Simulation summary

Sc3Ru2In3 (space group P-62m) by PBEsol -> second-order elastic constant C33 156.1 GPa, second-order elastic constant C44 45.74 GPa, Poisson's ratio νH in the Hill approximation 0.308, polycrystalline P-wave velocity 4.705 km/s, polycrystalline shear wave velocity 2.480 km/s, Debye temperature derived from elastic moduli 308.4 K
InAl3As2Sb2 (space group R3m) by DD-PBE0 -> computed energy band gap 0.91 eV
V2In (space group I4/mmm) by r²SCAN -> ρ 7.535 g cm⁻³, ⟨dNN⟩ 2.629 Å, a-axis lattice constant 3.189 Å, cell length c 9.392 Å, mean bond length between the In site and its 14 nearest neighbours 2.975 Å
Pb6SSe3Te2 (space group Pmm2) by PBEsol -> volume 29.6 A^3/atom
As2CuO4 (space group P4/ncc) by mBEEF (remark: not the ground state) -> net spin moment 0.14 μ_B/atom; vs measured: As2CuO4 (P42/mbc): net moment 0.15 μB/atom (at 1.85 K, by SQUID magnetometry, on randomly oriented crystals)
Ta2VCo2Ni (space group C2/m) by r²SCAN+rVV10 -> formation energy from the elements -0.20 eV atom⁻¹
bismuth trioxide (space group R-3c) by PBEsol -> computed smallest direct gap 2.526 eV; vs measured: Bi2O3 (β, tetragonal, P-421c): band gap 2.58 eV
In4NPAs2 (space group P3m1), -1.5% biaxial strain in the (10-10) plane by PBEsol -> volume 23.7 A^3/atom
In3AlAs2P2 (space group Cmm2) by PET-OMAD-S (machine-learned potential) -> formation energy from the elements -0.26 eV atom⁻¹
FrNa2AsS4 (space group I-42m) by PBEsol -> electron effective mass 0.85 m_e
BaRaSr4S6 (space group C2/m) by PBEsol -> volume 28.7 A^3/atom
Y2Ir3Cu (space group R-3m) by LDA -> formation energy from the elements -0.68 eV atom⁻¹
Y2Rh3Ge (space group R-3m) by HSE06 -> density of states within about 0.2 eV of the Fermi energy 0.447 states/eV per atom
TaNb3BC3 (space group Cm) by r²SCAN -> density of states within about 0.4 eV of the Fermi energy 0.325 states/eV per atom, highest zone-center phonon frequency of the computed cell 645.8 cm⁻¹
metallic lithium (space group Im-3m) by PBEsol -> λ 0.465, electron mean free path at 300 K 11.27 nm; vs measured: Li (phase not stated): electron–phonon coupling constant 0.4 (recommended thermodynamic lambda)
Cs2SCl4Br2 (space group I4/mmm) by WC (remark: without LO-TO splitting) -> maximum zone-center phonon frequency (no LO-TO splitting) 345 cm⁻¹